Q: What does DD-RSH-CAM give for orthorhombic MgSiN2 [Pna21]?
A: The computed bandgap is 6.48 eV.
When MgSiN2 (Pna21) is measured, the band gap is 5.6 eV (wurtzite-type superstructure, orthorhombic, powder, X-ray absorption and emission spectroscopy).